## Sc4Pd5Ag [P4/mmm], (110) surface, 4.7 Å film
HSE06 hybrid DFT results
work function: 3.6 eV

## ordered In0.5Al0.5BP2 [Pmm2], neutral antisite In on the Al sublattice, 32-atom cell, μi = μi(pure element)
optB88-vdW results
remark: doubtful: it includes the strain energy of another functional's geometry
formation energy: 1.8 eV

## ZrSn2S2Se4 [Cm]
HSE06+D3 results
volume: 26 Å³ per atom

## Hg3Se2Te [Cc], Sb substitutional on Te, 1 out of 6
PET-MAD-S 1.6 (machine-learned potential) results
substitution energy: 0.9 eV

## SrMnRhGe2 (strontium manganese rhodium germanide), thin (100)-oriented layer, thickness ≈ 8 Å
DFT (PBEsol) results
density of states within about 0.2 eV of the Fermi level: 0.559 states/eV per atom
spin polarisation near the Fermi level: -0.92 %
largest spin moment on one atom: 3.238 μB

## LiO (lithium oxide) [P42/mnm], neutral H interstitial defect, 32-atom supercell
PBEsol0 results
computed widest gap near the Fermi level: 4.549 eV
computed gap between filled and empty levels: 0.593 eV
largest spin moment on one atom: 0.279 μB
expt.: undoped LiO (P63/mmc): optical gap 3.0 eV (powder, 295 K, UV/Vis diffuse reflectance)

## Mg-Au-Cu compound MgAu14Cu [P4/mmm]
HSE06 hybrid DFT results
density of states within about 0.4 eV of the Fermi level: 0.245 states/eV per atom

## sanmartinite (ZnWO4), Re substitutional on W, 1 out of 4
HISS results
computed gap between filled and empty levels: 2.394 eV
net spin moment of the cell: 1 μB